Calculated properties

* Ba$_{2}$CaB$_{2}$N$_{4}$ (R$\bar{3}$m): DFT-HSE06 calculated band gap with spin-orbit coupling 3.22 eV, density 4.25 g/cm³, energy above competing phases 7 meV/atom
* silicon carbide (P$\bar{3}$m1): DFT-r2SCAN bulk modulus 219 GPa; vs observed: SiC (zinc blende (3C, beta), F-43m): bulk modulus 225 GPa (quoted earlier experiment)
* Tl$_{2}$SiO$_{5}$ (C2/c): G0W0 with spin-orbit coupling calculated band gap 1.7 eV
* Pd$_{5}$Tl$_{3}$ (0 3 1) (Pmma): DFT-r2SCAN surface energy 1.0 J/m2
* CsRbPt (P63/mmc), (10-13) surface: r2SCAN+rVV10 (remark: perhaps lowered by a distortion) surface energy 0.4 J/m2
* Nb$_{4}$Os$_{4}$SnSb$_{3}$ (P$\bar{4}$3m): DFT-r2SCAN volume 20 Å³/atom
* SrCa$_{3}$LaYHf$_{8}$Cu$_{3}$Te$_{6}$ (I4/mmm): DFT-r2SCAN volume 26 Å³/atom
* Ca$_{5}$Ga$_{2}$HI (I4/mcm): DFT-PBEsol shear modulus 21 GPa, Young's modulus 51 GPa
* K3TaS4 (Pnma): r2SCAN+rVV10 formation energy -1.5 eV/atom
* Ti$_{2}$(CN$_{2}$)N$_{2}$ (1 0 0) (Immm): DFT-r2SCAN surface energy 0.7 J/m2
* Ce$_{3}$CdAlS$_{7}$ (P6$_{3}$): DFT-r2SCAN bulk modulus 47 GPa
* Mg$_{2}$ScSbN$_{4}$ (C2/c): DFT-HSE06 calculated band gap 3.4 eV
* CsAgTe (P2$_{1}$3): DFT-r2SCAN energy above competing phases 29 meV/atom
* Cs$_{2}$B$_{3}$C$_{15}$ (P6$_{3}$/mmc): DFT-r2SCAN density 2.59 g/cm³, energy above competing phases 73 meV/atom, cohesive energy 6.77 eV/atom, states at Fermi level 0.10 per eV per atom
* TlSc$_{13}$Te$_{20}$ (C2/m): r2SCAN+rVV10 bulk modulus 24 GPa
* CaCu$_{31}$ (Pm$\bar{3}$m), nonmagnetic calculation: DFT-r2SCAN calculated band gap 0.0 eV